rock-salt AgBr: calculated and measured properties

Highest zone-center phonon (calculated without LO-TO splitting)
- calculated, HSE06: 66.6 cm⁻¹
- calculated, PBE: 68.22 cm⁻¹
- calculated, WC: 90 cm⁻¹
- calculated, LDA: 96.6 cm⁻¹
- calculated, revPBE: 51.6 cm⁻¹
- calculated, PW91: 71.58 cm⁻¹
- calculated, optB86b-vdW: 87 cm⁻¹
- calculated, AM05: 77.4 cm⁻¹
- calculated, PBE+D3(BJ)+SOC: 88.28 cm⁻¹
- calculated, r²SCAN+rVV10: 91.7 cm⁻¹
- calculated, PBE0: 68.7 cm⁻¹
- calculated, PBEsol: 87.4 cm⁻¹
- calculated, GFN1-xTB (tight binding): 64.77 cm⁻¹
- calculated, SCAN: 83.3 cm⁻¹
- experiment: 79 cm⁻¹ (290 K, far-infrared reflection)

C44
- calculated, PBEsol: 6.83 GPa
- calculated, BEEF-vdW: 7.3 GPa
- calculated, PBE0: 8.2 GPa
- calculated, MS2: 6.3 GPa
- calculated, HSE06: 8.4 GPa
- calculated, PBEsol+D3(BJ): 5.54 GPa
- calculated, optB86b-vdW: 6.3 GPa
- calculated, PBE: 7.5 GPa
- calculated, PET-OMAD-S (machine-learned potential): 5.94 GPa
- calculated, r2SCAN: 7.45 GPa
- calculated, OFR2: 6.5 GPa
- calculated, GFN1-xTB (tight binding): 6.21 GPa
- calculated, LDA: 7.29 GPa
- calculated, LAK: 9.4 GPa
- experiment: 7.24 GPa (NaCl type, single crystal, 300 K)

Longitudinal speed of sound
- calculated, PBEsol: 3.124 km/s
- calculated, vdW-DF3-opt2: 3.06 km/s
- calculated, vdW-DF2: 2.85 km/s
- calculated, PBE: 2.836 km/s
- calculated, RPBE: 2.47 km/s
- calculated, OFR2: 3.06 km/s
- calculated, PBE+D3: 2.945 km/s
- calculated, AM05: 2.97 km/s
- calculated, r2SCAN: 3.032 km/s
- calculated, revTPSS: 2.93 km/s
- calculated, MACE-MPA-0 (machine-learned potential): 2.916 km/s
- calculated, BLYP: 2.66 km/s
- calculated, LAK: 3.06 km/s
- calculated, LDA: 3.34 km/s
- experiment: 3.06 km/s (low temperature, LA phonon velocity near zone centre)